Task: estimate the SevenNet-l3i5 (machine-learned potential) result for Pd2NiPtGe4 (space group Pm) (+1.5% biaxial strain in the (100) plane).
Answer: cell volume per atom 16.1 Å3/atom

Q: What does DFT-PBEsol give for RuNi2Ge6 (space group P-3m1)?
A: The cell volume per atom is 15.7 Å3/atom.

Q: What does DFT-PBE give for orthorhombic Ge3Si3N8 (space group Imm2, no. 44) (-2% biaxial strain parallel to (001))?
A: The cell volume per atom is 9.1 Å3/atom.

Q: What does DFT-PBEsol give for monoclinic SnWO5 (space group Pm, no. 6)?
A: The cell volume per atom is 13.6 Å3/atom.

Q: What does WC give for L10 NiZn (space group P4/mmm, no. 123)?
A: The cell volume per atom is 11.5 Å3/atom.
Experiment gives it a volume of 12.19 Å³/atom (diffraction).

Q: What does MACE-MPA-0 (machine-learned potential) give for tetragonal SrCaHf2O6 (space group P4/mmm, no. 123)?
A: The cell volume per atom is 14.0 Å3/atom.

Task: estimate the MACE-MPA-0 (machine-learned potential) result for rhombohedral AgAlTe2 (space group R3m, no. 160).
Answer: cell volume per atom 32.0 Å3/atom
Experiment gives AgAlTe2 (I-42d) a volume of 29.31 Å³/atom (diffraction).

Q: What does DFT-r2SCAN give for cubic Hf2SiN4 (space group Fd-3m, no. 227)?
A: The cell volume per atom is 11.5 Å3/atom.

Q: What does DFT-PBEsol give for NbCd (space group Pmma) (+1% biaxial strain in the (001) plane)?
A: The cell volume per atom is 18.7 Å3/atom.

Q: What does PET-OMat-S (machine-learned potential) give for Bi2SbSe3 (space group P-3m1)?
A: The cell volume per atom is 27.6 Å3/atom.

Task: estimate the PW91 result for carobbiite (KF).
Answer: cell volume per atom 19.8 Å3/atom
When it is measured, the volume is 19.11 Å³/atom (diffraction).

Q: What does MACE-MPA-0 (machine-learned potential) give for rhombohedral CuZn (space group R-3m, no. 166) (+1.5% biaxial strain parallel to (0001))?
A: The cell volume per atom is 13.4 Å3/atom.
When unstrained CuZn (Pm-3m) is measured, the volume is 12.77 Å³/atom (diffraction).

Q: What does AM05 give for CoNiGeSi (space group Pmm2) (-2.4% biaxial strain in the (010) plane)?
A: The cell volume per atom is 11.5 Å3/atom.

Task: estimate the PET-OMat-S (machine-learned potential) result for HfSi4C3Ge2 (space group I-4m2).
Answer: cell volume per atom 15.4 Å3/atom

Task: estimate the PET-MAD-S 1.6 (machine-learned potential) result for GaAl2As3 (space group I-4m2) (+1% uniaxial strain along [001]).
Answer: cell volume per atom 23.0 Å3/atom

Task: estimate the CHGNet 0.3.0 (machine-learned potential) result for tetragonal AlGe2TaO6 (space group P4/mmm, no. 123) (external pressure of 5 GPa).
Answer: cell volume per atom 11.5 Å3/atom